La₄GeSe₃ (#139), (101) facet | r2SCAN | surface energy 0.8 J/m²
Li₂₄Nb₇WO₃₂ (#8) | r2SCAN | bulk modulus 104 GPa
AuScS2 (R-3m) | HSE06 | calculated least direct gap 3.12 eV | density 5.53 g/cm³ | energy above competing phases 15 meV/atom
ZrTiMo (#74), (010) facet | r2SCAN | surface energy 2.2 J/m²
HfNbB₄ (#71) | r2SCAN+rVV10 | formation energy -0.9 eV per atom
BaMg2P2 (P-3m1) | HSE06 | magnetic moment 0.0 μB per atom
anhydrite (CaSO4) (Cmcm) | r2SCAN0 | volume 13 Å³ per atom; vs experiment: volume = 12.73 Å³/atom (diffraction)
Zr₄Ga₂AlC₆ (#194), without spin polarization | r2SCAN | density 6.16 g/cm³ | cohesive energy 6.52 eV/atom | states at Fermi level 0.075 per eV per atom
BaAgZn (P63/mmc), (10-13) surface | r2SCAN | work function 2.6 eV
CdTe (#181) | r2SCAN+rVV10 | volume 31 Å³ per atom; vs experiment: CdTe (F-43m): volume = 34.01 Å³/atom (diffraction)
ordered Sr₀.₂₅Ca₀.₇₅O (#221) | the study of doping limits (r2SCAN, against HSE06's band edges) | n-type doping limit below the conduction-band bottom 0.13 eV | p-type doping limit above the valence-band top 0.04 eV
Sc₅SeS₅ (#12) | r2SCAN | volume 20 Å³ per atom
Rb₂Cu₂ZrS₄ (#12), (201̄) facet | the study of adsorption in HSE06 (starting from r2SCAN+rVV10's structures) (remark: at this coverage) | adsorption energy of H by HSE06 1.06 eV
YInTe2 (R-3m) | r2SCAN | volume 34 Å³ per atom
Ag3SnTe3 (R-3), (01-12) surface | r2SCAN | work function 5.1 eV
gamma′-GaSe | HSE06 | calculated band gap 1.7 eV; vs experiment: GaSe (phase not stated): band gap = 2.01 eV
K2WO4 (I4/mmm) | HSE06 | calculated band gap 1.6 eV
Cu₂GeTe₂Se (#36) | r2SCAN+rVV10 | bulk modulus 61 GPa
FeCo₅Al₄ (#123), (110) facet | r2SCAN | surface energy 2.3 J/m²
Sr₂₃BeHf₄O₃₂ (#65), (110) facet | r2SCAN | surface energy 0.6 J/m²
La₇GaNb₂₄O₇₂ (#1) | PBEsol | volume 14 Å³ per atom
MgBe₂Te₃ (#9) | r2SCAN+rVV10 | density 4.57 g/cm³ | energy above competing phases 45 meV/atom | cohesive energy 3.46 eV/atom
Nb₅S₄ (#87), (110) facet | r2SCAN+rVV10 | work function 3.5 eV
Sc4Ni3Rh (Pmmm), (111) surface, no spin | r2SCAN | work function 3.5 eV